DFT results

compound & symmetry & case & experiment & method & result \\
\hline
MgNi$_{2}$Sn & Fm$\bar{3}$m & - & volume = 14.17 Å³/atom (diffraction) & r²SCAN & atomic volume 14.3 Å^3/atom \\
NbGa3 & I4/mmm & on the lattice of NbAl3 & - & revPBE & calculated VBM–CBM gap 0.00 eV \\
KLiTe & P4/nmm & - & volume = 30.12 Å³/atom (diffraction) & r²SCAN+D3(BJ) & atomic volume 29.1 Å^3/atom \\
VFeSb & F-43m & - & - & LDA & atomic volume 15.2 Å^3/atom \\
TiRhCoAl & P4mm & - & - & r²SCAN & density of states within about 0.2 eV of the Fermi energy 0.598 states/eV per atom; average Fermi velocity 2.858 10⁵ m/s \\
wurtzite SiC & - & +1% biaxial strain in the (10-10) plane, other dimensions held & - & PBEsol & avg. NN distance r$_{NN}$ 1.891 Å; shortest Si nearest-neighbour distance 1.891 Å; maximum first-shell Si–neighbour separation r$_{max}$ 1.914 Å \\
cuprite (Cu$_{2}$O) & - & at 16 GPa & Cu2O (cuprite, Pn-3m) at ambient pressure: electron mass = 0.99 m_e (polaron mass, uncorrected) & PBEsol & electron effective mass 0.12 mₑ \\
In2AlP3 & P3m1 & - & - & PBEsol & volumetric mass density 4.088 g/cm3; avg. NN distance r$_{NN}$ 2.450 Å; a-axis lattice constant 4.059 Å; c 9.951 Å; ⟨d⟩ from the P site to its 4 NNs 2.488 Å \\
antiperovskite Ca$_{3}$NSb & - & -2% biaxial strain in the (111) plane & - & PBE0@PBE & calculated VBM–CBM gap 1.89 eV \\
ordered Al$_{0.5}$Ga$_{0.5}$P & P$\bar{4}$m2 & - & - & PBEsol & bulk modulus K 86 GPa \\
ordered AgAl$_{0.5}$In$_{0.5}$Te$_{2}$ & I$\bar{4}$ & - & - & optB88-vdW & atomic volume 33.7 Å^3/atom \\
TiNbMoC$_{2}$ & R3m & - & - & r²SCAN & basal-plane resistivity scaling figure of merit (ρ$_{0λ}$) 14.95 10⁻¹⁶ Ω m²; ρλ figure of merit for c-axis transport 15.13 10⁻¹⁶ Ω m²; polycrystalline Poisson's ratio ν (Hill average) 0.256; polycrystalline P-wave velocity 7.743 km s⁻¹; shear sound speed (polycrystalline) 4.432 km s⁻¹; Debye temperature derived from elastic moduli 637.5 K \\